DFT results

[HSE06 hybrid DFT] Ba2MnZnO2SeS in No. 156: largest spin moment on one atom = 4.466 μB
[DFT-LDA] InCrFCl2 in No. 123, ↑↑↓: largest spin moment on one atom = 2.933 μB, energy relative to the parallel start = -6.290 meV per Cr atom
[DFT-LDA] copper metasilicate in No. 51, -2.4% biaxial (001) strain at constant perpendicular cell length (remark: not the ground state): largest spin moment on one atom = 0.636 μB
[DFT (PBEsol)] KFeSe2 in C2/c, +0.75% biaxial strain in the (001) plane: largest spin moment on one atom = 2.699 μB, energy relative to the unstrained cell = 0.274 meV/atom, mean in-plane stress, positive in tension = 0.289 GPa [expt.: unstrained KFeSe2 (C2/c): ordered moment = 3 μB (powder, for Fe, neutron diffraction)]
[rSCAN] EuRhGe3 in No. 107: largest spin moment on one atom = 6.432 μB
[DFT (PBEsol)] Na2NiSnO4 in No. 10, spin-parallel state: largest spin moment on one atom = 1.528 μB
[HSE06 hybrid DFT] DySH in No. 187: largest spin moment on one atom = 4.935 μB
[PBEsol+SOC] inverse Heusler Mn2CoAl (remark: doubtful): largest spin moment on one atom = 2.424 μB, largest orbital moment on one atom, in size = 0.035 μB
[HSE06 hybrid DFT] OsF2I2 in No. 65 (remark: doubtful: the result may have an error that comes from the set-up or the analysis): largest spin moment on one atom = 1.151 μB
[r2SCAN meta-GGA] Mn2InTaO6 in No. 146 (remark: doubtful: differences from other cells or methods may come from unequal k-meshes, smearings or other settings): largest spin moment on one atom = 4.310 μB
[mTASK] NaSr2Fe2N3 in No. 15, under uniaxial strain of -4.5% in the [100] direction: largest spin moment on one atom = 2.972 μB
[mTASK] RbCrTeO6 in P312, at 5 GPa: largest spin moment on one atom = 1.444 μB
[WC] CrGaB2O6 in No. 148, under uniaxial strain of +2.25% in the [0001] direction: largest spin moment on one atom = 2.691 μB, magnetocrystalline anisotropy (positive for an easy axis) = -0.010 meV/atom, magnetocrystalline anisotropy per volume (positive for an easy axis) = -0.180 MJ/m³, orbital moment of the most magnetic element = -0.036 μB, energy relative to the unstrained cell = 2.645 meV/atom, uniaxial stress, positive in tension = 4.697 GPa
[DFT (PBEsol)] CoSnF6 in No. 87, collinear AFM, moments changing sign from one (110) plane to the next: largest spin moment on one atom = 2.607 μB
[HSE06 hybrid DFT] wolframite-type nickel tungstate: largest spin moment on one atom = 1.730 μB, median energy of the optical transitions = 8.042 eV [expt.: ordered moment = 2.25 μB (for Ni, by neutron diffraction, on a single crystal)]
[HSE06 hybrid DFT] In2VF6 in No. 12, collinear AFM, moments changing sign from one (010) plane to the next: largest spin moment on one atom = 1.009 μB
[BEEF-vdW] Mg4MnSe4Te in No. 82: largest spin moment on one atom = 4.267 μB
[rMGGAC] cubic perovskite potassium manganese chloride: largest spin moment on one atom = 4.528 μB [expt.: KMnCl3 (β, Pnma): ordered moment = 3.78 μB (for Mn, spiral magnetic structure)]
[DFT (PBEsol)] KMoBr6 in No. 166: largest spin moment on one atom = 0.880 μB
[MS1] Ni2CoGaO6 in R3, +3% biaxial strain in the (0001) plane: largest spin moment on one atom = 1.493 μB
[r²SCAN+rVV10] MnC18N5H16O4 in P-1, +4.5% uniaxial strain along [001], other dimensions held: largest spin moment on one atom = 3.352 μB
[DFT (PBEsol)] TlCrIO6 in No. 5, spin-parallel state: largest spin moment on one atom = 1.810 μB
[HSE06 hybrid DFT] CuMoO4 in Cmcm, +2.4% uniaxial strain along [100], other dimensions held: largest spin moment on one atom = 0.770 μB, energy relative to the unstrained cell = 4.733 meV/atom, uniaxial stress, positive in tension = 5.045 GPa
[r2SCAN meta-GGA] ScHfCoZn in P4mm, spins alternating (100) planes (remark: doubtful): largest spin moment on one atom = 1.239 μB
[PBEsol+U] YCr2AlO6 in No. 146: largest spin moment on one atom = 2.900 μB
[M06-SX] Ba3Fe2SnO9 in No. 164: largest spin moment on one atom = 3.910 μB
[r2SCAN meta-GGA] HfCrRuAl in No. 216, biaxially strained by +0.8% in the (111) plane: largest spin moment on one atom = 3.218 μB, energy relative to the unstrained cell = 2.273 meV/atom, mean in-plane stress, positive in tension = 2.901 GPa
[HSEsol] Ag2FeSnS4 in No. 42, +2% biaxial (001) strain at constant perpendicular cell length: largest spin moment on one atom = 3.457 μB
[DFT (PBEsol)] potassium manganese fluoride in No. 140 (remark: not the ground state): largest spin moment on one atom = 4.563 μB, magnetocrystalline anisotropy (positive for an easy axis) = 0.000 meV/atom, magnetocrystalline anisotropy per volume (positive for an easy axis) = -0.004 MJ/m³, orbital moment of the most magnetic element = 0.000 μB [expt.: KMnF3 (Pnma): ordered moment = 4.8 μB (for Mn, 10 K, neutron powder diffraction)]
[HSE06 hybrid DFT] manganese metagermanate in No. 155 (remark: not the ground state): largest spin moment on one atom = 4.322 μB [expt.: MnGeO3 (orthorhombic, Pbca): ordered moment = 4.37 μB (for Mn, 1.1 K, Mn I site)]
[TASK] Ba2UMnS6 in Fm-3m, +0.5% uniaxial strain along [110]: largest spin moment on one atom = 4.193 μB
[HSE06 hybrid DFT] Rh2O3(II)-type ferric oxide, under uniaxial strain of +1% in the [100] direction: largest spin moment on one atom = 4.258 μB [expt.: unstrained Fe2O3 (α, R-3c): ordered moment = 4.9 μB (for Fe)]